Computed values

DFT (PBEsol) gives cubic Ga4SbAs3 [P-43m, no. 215] a cell volume per atom of 24.1 Å3/atom.
PW91 gives tetragonal IrLaSi3 [I4mm, no. 107] (-2% (001) biaxial strain) a cell volume per atom of 18.0 Å3/atom. In experiments on unstrained IrLaSi3 (I4mm), the volume is 18.04 Å³/atom (diffraction).
GFN1-xTB (tight binding) predicts that 6H-SiC [P63mc] (+1.5% uniaxial strain along [0001]) has a cell volume per atom of 11.4 Å3/atom. In experiments on unstrained SiC (6-layer polytype, P63mc), the volume is 10.36 Å³/atom (diffraction).
DFT (PBEsol) predicts that CuAu-ordered InGaSb2 has a cell volume per atom of 31.6 Å3/atom.
DFT-LDA predicts that rhombohedral GaScY2N4 [R-3m, no. 166] has a cell volume per atom of 12.0 Å3/atom.
r2SCAN+SOC predicts that tetragonal PdMoSi2 [P4/mmm, no. 123] has a cell volume per atom of 13.9 Å3/atom.
DFT (PBEsol) predicts that α-ZrSi has a cell volume per atom of 17.3 Å3/atom. Measurements on it find a volume of 17.41 Å³/atom (diffraction).
PBE+D3(BJ) gives cubic BaCl2 [Fm-3m, no. 225] a cell volume per atom of 32.3 Å3/atom. In the lab, it shows a volume of 32.95 Å³/atom (diffraction).
EAM (force field) predicts that hcp Re [P63/mmc, no. 194] (-1.5% (10-10) biaxial strain) has a cell volume per atom of 14.5 Å3/atom. Experimentally, unstrained Re (P63/mmc) has a volume of 14.71 Å³/atom (diffraction).
SCAN gives zinc-blende GaP [F-43m] (-2.4% biaxial strain in the (001) plane) a cell volume per atom of 19.7 Å3/atom. In the lab, unstrained GaP (F-43m) shows a volume of 20.24 Å³/atom (diffraction).
DFT-LDA predicts that hexagonal NiS has a cell volume per atom of 12.4 Å3/atom. Measurements on it find a volume of 13.71 Å³/atom (300 K, diffraction).
DFT (PBEsol) gives HfTaC2 [P4/nmm] a cell volume per atom of 11.5 Å3/atom.
optB88-vdW gives hexagonal BN [P-6m2, no. 187] (-4.5% (0001) biaxial strain) a cell volume per atom of 8.1 Å3/atom. As measured, unstrained BN (F-43m) has a volume of 5.91 Å³/atom (diffraction).
PET-MAD-S 1.6+D3(BJ) (machine-learned potential) gives AlAs (+1% (111) biaxial strain) a cell volume per atom of 22.9 Å3/atom. As measured, unstrained AlAs (F-43m) has a volume of 22.67 Å³/atom (diffraction).
r2SCAN meta-GGA predicts that B1 PbS (external pressure of 1 GPa) has a cell volume per atom of 26.2 Å3/atom. Experimentally, PbS (Fm-3m) at ambient pressure has a volume of 25.86 Å³/atom (120 K, diffraction).
revTPSS predicts that B2 ZnAu [Pm-3m, no. 221] has a cell volume per atom of 15.1 Å3/atom. When it is measured, the volume is 15.48 Å³/atom (diffraction).
bond-order (force field) predicts that ZnTe (external pressure of 4.5 GPa) has a cell volume per atom of 25.7 Å3/atom. In experiments on ZnTe (F-43m) at ambient pressure, the volume is 28.22 Å³/atom (diffraction).
DFT (PBEsol) predicts that half-Heusler PdTiGe has a cell volume per atom of 17.0 Å3/atom. In experiments on PdTiGe (P-62m), the volume is 15.52 Å³/atom (293 K, diffraction).
DFT (PBEsol) predicts that cubic PtAs2 [Pa-3, no. 205] has a cell volume per atom of 17.8 Å3/atom. Measurements on it find a volume of 17.70 Å³/atom (diffraction).
DFT (PBEsol) gives KZnSb [P-6m2] a cell volume per atom of 30.8 Å3/atom. In experiments on KZnSb (P63/mmc), the volume is 31.24 Å³/atom (diffraction).
DFT (PBEsol) gives orthorhombic CdHgSeTe [Pmm2, no. 25] a cell volume per atom of 31.5 Å3/atom.
PET-OMat-S (machine-learned potential) gives wurtzite ZnS [P63mc, no. 186] (+1% (0001) biaxial strain) a cell volume per atom of 20.5 Å3/atom. As measured, unstrained ZnS (P63mc) has a volume of 19.81 Å³/atom (diffraction).
DFT (PBEsol) predicts that cubic TiZr3C4 [Pm-3m, no. 221] has a cell volume per atom of 12.1 Å3/atom.
PET-OMAD-S (machine-learned potential) predicts that YAgSb2 [P4/nmm] has a cell volume per atom of 23.4 Å3/atom.
PET-OMAD-S (machine-learned potential) gives rhombohedral MoNb2B6 [R-3m, no. 166] a cell volume per atom of 8.9 Å3/atom.
GFN1-xTB (tight binding) predicts that wurtzite BP [P63mc] (at 1.5 GPa) has a cell volume per atom of 11.9 Å3/atom. When BP (F-43m) at ambient pressure is measured, the volume is 11.77 Å³/atom (diffraction).
DFT (PBEsol) predicts that antifluorite Na2Se [Fm-3m] has a cell volume per atom of 26.0 Å3/atom. Measurements on it find a volume of 26.31 Å³/atom (diffraction).
DFT (PBEsol) gives hexagonal Li3As [P63/mmc, no. 194] (+3% strain applied along the [0001] axis) a cell volume per atom of 16.4 Å3/atom. Experimentally, unstrained Li3As (P63/mmc) has a volume of 16.27 Å³/atom (diffraction).
DFT (PBEsol) predicts that cubic K2SiF6 [Fm-3m] (at 12 GPa) has a cell volume per atom of 11.3 Å3/atom. In the lab, K2SiF6 (Fm-3m) at ambient pressure shows a volume of 14.47 Å³/atom (diffraction).
DFT (PBEsol) predicts that hexagonal AuScC [P63mc, no. 186] has a cell volume per atom of 14.4 Å3/atom.
DFT (PBEsol) predicts that LuLi [Pm-3m] has a cell volume per atom of 23.0 Å3/atom.
DFT-LDA gives rhombohedral NaNCO [R3m, no. 160] a cell volume per atom of 13.0 Å3/atom. As measured, it has a volume of 13.93 Å³/atom (diffraction).